{"formula": "BiSbSe₃", "sg": "R3m, #160", "case": "ultrathin sheet, 1 layer", "xc": "HSE06", "calculated smallest direct gap [eV]": 1.494}
{"formula": "B20 manganese monosilicide(001) surface", "case": "4.5 Å film", "xc": "LDA", "net spin moment [Bohr magnetons per atom]": 1.0}
{"formula": "face-centered cubic strontium(001) surface", "case": "12.0 Å film", "xc": "r2SCAN+D3(BJ)", "workfunction [eV]": 2.6, "measured": "Sr (Fm-3m): work function = 2.59 eV (experimental value quoted from Michaelson's 1977 compilation)"}
{"formula": "Ga4TeSe2S", "sg": "P3m1", "case": "Ge substituting for Ga (site 3 of 4), 1 in 16", "xc": "PBE+D3(BJ)", "remark": "doubtful", "net spin magnetic moment per cell [μB]": 0.234, "largest single-site spin moment (m_max) [μB]": 0.021}
{"formula": "Zr₃SnC₄", "sg": "P-43m, #215", "xc": "WC", "electron effective mass [m₀]": 0.30}
{"formula": "BaCoMnGe₂(010) surface", "sg": "Fdd2, #43", "case": "5.3 Å film", "xc": "PBE", "net spin moment [Bohr magnetons per atom]": 0.8}
{"formula": "WMoTe₄", "case": "ultrathin sheet", "xc": "HSE06", "electron affinity [eV]": 3.4}
{"formula": "Sc₂GaN₃", "sg": "Immm, #71", "xc": "WC", "calculated band gap [eV]": 0.8}